Computed values

## HfSnS4 (P3m1, #156), biaxially strained by +1.5% in the (0001) plane, cell otherwise fixed
HSE06+D3(BJ) results
calculated band gap: 2.02 eV

## HgZn2CdSSe3 (Cm), +1.5% biaxial strain in the (001) plane
HSE06 results
calculated band gap: 1.31 eV

## MgAg2SiS4 (I-42m, #121)
r²SCAN+D3(BJ) results
calculated band gap: 2.04 eV

## InAlAsSb (P2221, #17)
HSE06 results
calculated band gap: 0.84 eV

## chalcopyrite copper gallium sulfide, -2% strain applied along the [110] axis
HISS+SOC results
calculated band gap: 2.91 eV
experimental value: unstrained CuGaS2 (chalcopyrite, I-42d): band gap = 2.44 eV

## CaMn2Sn2 (I4/mmm, #139)
HSE06 results
calculated band gap: 0.00 eV

## α-lead dioxide
HSE06 results
calculated band gap: 0.35 eV
experimental value: PbO2 (β, P42/mnm): optical gap = 1.7 eV

## Ta2NbAl9 (Fmmm, #69)
optB88-vdW results
calculated band gap: 0.00 eV

## Er2Ni2Al (Immm, #71)
HISS results
calculated band gap: 0.00 eV

## Ca4TeSe3 (R-3m)
HSE06 results
calculated band gap: 2.32 eV

## BiMoN3 (Pmc21, #26)
r²SCANh results
calculated band gap: 1.70 eV

## InAlPAs (Pmm2, #25), +0.75% strain applied along the [001] axis
M05 results
calculated band gap: 2.43 eV

## Hf4ZnC2P (P-6m2, #187)
optB86b-vdW results
calculated band gap: 0.00 eV

## Au2TiAl (P4/mmm, #123)
PBEsol results
calculated band gap: 0.00 eV

## silver aluminium selenide (P42/m, #84)
vdW-DF2 results
calculated band gap: 2.17 eV
experimental value: AgAlSe2 (I-42d): band gap = 2.7 eV (powder, diffuse reflectance)

## TiMo2SnS8 (P2/m)
r²SCAN+D3(BJ) results
calculated band gap: 0.00 eV

## CoV2S6 (C2/m), on the lattice of MnV2S6
MVS results
calculated band gap: 0.00 eV

## Sr2Se3 (I41md, #109), in the unit cell of Ba2Se3
HISS+SOC results
calculated band gap: 1.86 eV

## HfPt2 (Cmcm, #63)
HSE06 results
calculated band gap: 0.00 eV

## Sc2AlN3 (P-3m1, #164), biaxially strained by +2.4% in the (0001) plane, cell otherwise fixed
sX-LDA results
calculated band gap: 1.23 eV

## Ba2Au4ZnGaIn2 (C222, #21)
HSE06 results
calculated band gap: 0.00 eV

## CuAgZn2 (Fm-3m, #225), in the unit cell of PdAgZn2
HSE06 results
calculated band gap: 0.00 eV

## lanthanum arsenate (I41/amd, #141)
r²SCAN+D3(BJ) results
calculated band gap: 4.90 eV

## CrAg8 (I4/mmm, #139)
PBEsol+DMFT results
calculated band gap: 0.00 eV